## CClN in Pmmn, at 6 GPa
rVV10 results
remark: without LO-TO splitting
maximum zone-center phonon frequency (no LO-TO splitting): 2238 cm-1
experiment: CClN (Pmmn) at ambient pressure: highest zone-centre phonon = 2210 cm⁻¹ (polycrystal, 78 K, Raman)

## monoclinic WAlO₄ in C2/m, shear strain of +3% between the [100] and [010] directions
PET-MAD-S 1.6+D3(BJ) (machine-learned potential) results
remark: without LO-TO splitting
maximum zone-center phonon frequency (no LO-TO splitting): 899 cm-1

## cubic V₆RhGa in Pm-3
DFT-PBEsol results
remark: without LO-TO splitting
maximum zone-center phonon frequency (no LO-TO splitting): 284 cm-1

## TeN2 in Fd-3m
hybrid DFT (HSE06) results
remark: without LO-TO splitting
maximum zone-center phonon frequency (no LO-TO splitting): 1233 cm-1

## orthorhombic iodine(III) fluoride in Cmc2₁
MACE-MPA-0+D3(BJ) (machine-learned potential) results
remark: doubtful: it relaxed to a cell whose proportions differ from the given one's by over 8%; without LO-TO splitting
maximum zone-center phonon frequency (no LO-TO splitting): 573 cm-1

## hexagonal TaRu₇ in P-6m2
SevenNet-0 (machine-learned potential) results
remark: without LO-TO splitting
maximum zone-center phonon frequency (no LO-TO splitting): 233 cm-1

## monoclinic CaClI in C2/m, under uniaxial strain of +1.5% in the [001] direction
PBEsol+D3 results
remark: without LO-TO splitting
maximum zone-center phonon frequency (no LO-TO splitting): 246 cm-1

## CoAuAg2 in R3m, on the lattice of PtAuAg2
EAM (force field) results
remark: without LO-TO splitting
maximum zone-center phonon frequency (no LO-TO splitting): 200 cm-1

## monoclinic Pb₄SSe₂Te in P2/m, (001) plane strained biaxially by -1.6%
GFN1-xTB (tight binding) results
remark: without LO-TO splitting
maximum zone-center phonon frequency (no LO-TO splitting): 227 cm-1

## tetragonal CaLa₂Cd₃ in P4/mmm
DFT-PBEsol results
remark: without LO-TO splitting
maximum zone-center phonon frequency (no LO-TO splitting): 155 cm-1

## full-Heusler FeCo₂Ge
hybrid DFT (HSE06) results
remark: without LO-TO splitting
maximum zone-center phonon frequency (no LO-TO splitting): 253 cm-1

## rhombohedral Cd₄Hg₃S₆Se in R3m, under 1 GPa
PET-OMat-S (machine-learned potential) results
remark: without LO-TO splitting
maximum zone-center phonon frequency (no LO-TO splitting): 285 cm-1